DFT results

| Formula | Space group | System | Functional | Remark | Result | observed |
|---|---|---|---|---|---|---|
| ZnIn3AsSe4 | No. 1 | - | r²SCAN | - | lattice thermal conductivity along a at 300 K by the Boltzmann equation in r2SCAN 4.78 W/(m K); lattice thermal conductivity along b at 300 K by the Boltzmann equation in r2SCAN 5.13 W/(m K); lattice thermal conductivity along c at 300 K by the Boltzmann equation in r2SCAN 5.51 W/(m K); free path beyond which half of the heat is carried at 300 K by the Boltzmann equation in r2SCAN 117.3 nm; mean lattice thermal conductivity with one isotope of each element at 300 K by the Boltzmann equation in r2SCAN 5.32 W/(m K); share of the heat-carrying phonons' scattering that is by four-phonon collisions at 300 K by the Boltzmann equation in r2SCAN 9.1 % | - |
| Sr3Cu2Si3 | No. 38 | - | r²SCAN | the magnetic order is undecided | magnetic moment 0.1 μB per atom | - |
| Ba3MgTaNbO9 | P3m1 | gap: HSE06, wavelength: 589, thickness: 500 | r²SCAN with independent particles and HSE06's gap | - | spread of the onset of absorption between polarisations 0.01 eV; absorption coefficient at 589 nm 0.00 per μm; limiting solar efficiency of a film 500 nm thick 0.0 %; electronic permittivity by independent particles 4.27; Abbe number 32.4 | - |
| NaGaSi2O6 | No. 15 | - | harmonic phonons in HSE06 (as a correction to r²SCAN's) | - | mean phonon frequency by HSE06 477 cm⁻¹; zero-point energy by HSE06 88.7 meV per atom; lowest phonon among the waves that double the cell (negative if imaginary) by HSE06 76 cm⁻¹; top of the phonon spectrum by HSE06 1171 cm⁻¹; root-mean-square displacement of O along one axis at 0 K by HSE06 0.0539 Å; mean force constant of O by HSE06 343 N/m | - |
| NaSc2S3 | No. 164 | - | r²SCAN | - | density 3.01 g/cm³; energy above competing phases 2 meV/atom; cohesive energy 5.05 eV/atom; states at Fermi level 0.27 per eV per atom | - |
| rhombohedral samarium metal | - | - | rev-vdW-DF2 | - | volume 32 Å³ per atom | volume 33.12 Å³/atom (diffraction) |
| Rb3ScNb2O8 | P-3m1 | - | r²SCAN | - | formation energy -2.8 eV per atom | - |
| La3Cu2Sn7 | No. 65 | - | r²SCAN | - | magnetic moment 0.0 μB per atom | - |